[DFT (LDA)] AgCuPdSn [No. 216]: formation enthalpy = -0.15 eV atom⁻¹
[rSCAN] AgCu2Sn [No. 187], +1.6% equibiaxial strain in (0001), other strain components zero: average DOS within approximately ±0.2 eV of the Fermi level = 0.403 states/eV per atom, average band velocity magnitude at EF = 9.622 10⁵ m/s
[AM05] Co2GaAl [P4/mmm]: cell volume per atom = 11.4 Å³ per atom
[DFT (PBE)] K4Li2AsP [No. 38]: cell volume per atom = 29.8 Å³ per atom
[rev-vdW-DF2] Mg3GeO4 [Cm], at 3 GPa: unit cell dimension a = 4.262 angstrom, lattice parameter b = 4.204 angstrom, unit-cell parameter c = 9.619 angstrom, mass density = 4.111 g cm⁻³, mean nearest-neighbour distance = 2.011 angstrom, mean radius of the first coordination shell around the magnesium site = 2.098 angstrom
[DFT (r2SCAN)] TiWN [No. 156], fixed TiWC cell: average DOS within approximately ±0.2 eV of the Fermi level = 0.457 states/eV per atom, average band velocity magnitude at EF = 5.176 10⁵ m/s
[DFT (PBEsol)] Ti3Sn [No. 63], ε_[010] = +1%, uniaxial: average DOS within approximately ±0.2 eV of the Fermi level = 0.921 states/eV per atom, elastic strain energy = 0.443 meV per atom, tension-positive uniaxial stress = 1.400 GPa
[DFT (r2SCAN)] Ge2Sb2Te5 [Cm], +3.6% biaxial strain in the (100) plane: strain perpendicular to the (100) plane = -2.704 %
[DFT (PBEsol)] Hf2ZrTiO8 [No. 21]: longest Ti–neighbour distance in the first coordination sphere = 2.028 angstrom
[HSE06@PBE] Mg2In2O5 [No. 194]: computed lowest direct bandgap = 2.964 eV
[DFT (r2SCAN)] PbGeSi4N8 [No. 6]: effective mass of electrons = 0.53 m₀
[HSE06@PBE] MgCdPb2O4 [No. 99]: computed lowest direct bandgap = 2.341 eV
[DFT (r2SCAN)] SnSiO4 [No. 7], +2% equibiaxial strain in (001), other strain components zero: effective mass of electrons = 0.61 m₀
[DFT (PBE)] Ga5AlSb6 [No. 156]: formation enthalpy = -0.16 eV atom⁻¹
[PW91] HfO2 [No. 29]: computed lowest direct bandgap = 4.698 eV; vs observed: HfO2 (phase not stated): smallest direct gap 5.9 eV
[HSE06@PBE] MoSSe [No. 187], +3% equibiaxial strain in (0001), other strain components zero: computed band gap Eg = 0.68 eV; vs observed: MoSSe (P3m1): optical gap 1.68 eV (film, 1 layer, photoluminescence)
[MACE-MPA-0 (machine-learned potential)] Pb2Sn2SeTe3 [No. 123] (remark: without LO-TO splitting): highest Γ-point phonon frequency = 137 cm⁻¹
[rev-vdW-DF2] FeOCl [No. 13]: cell volume per atom = 15.9 Å³ per atom; vs observed: FeOCl (Pmmn): volume 16.47 Å³/atom (diffraction)
[vdW-DF-cx] NbMoN2 [No. 164]: average DOS within approximately ±0.2 eV of the Fermi level = 0.401 states/eV per atom, average band velocity magnitude at EF = 5.909 10⁵ m/s
[MACE-MPA-0 (machine-learned potential)] Al4Mn [No. 166], under an applied pressure of 4.5 GPa: cell volume per atom = 14.6 Å³ per atom
[WC] wurtzite ZnSe [P63mc]: lowest ω_opt(Γ) (< 0 if imaginary) = 44.26 cm⁻¹
[GW (G0W0 from PBE)] ZnO [F-43m]: computed band gap Eg = 1.65 eV; vs observed: band gap 3.27 eV (zinc blende)
[DFT (PBE)] orthorhombic PtSi [No. 62]: unit cell dimension a = 5.654 angstrom, lattice parameter b = 3.629 angstrom, unit-cell parameter c = 5.993 angstrom, mass density = 12.05 g cm⁻³, mean nearest-neighbour distance = 2.438 angstrom; vs observed: a = 5.595, b = 3.603, c = 5.932 Å (diffraction, on the paper's own axes), density 12.4 g/cm³ (orthorhombic, 298 K)
[MACE-MPA-0 (machine-learned potential)] Sn2BiNbO6 [No. 123] (remark: without LO-TO splitting): highest Γ-point phonon frequency = 725 cm⁻¹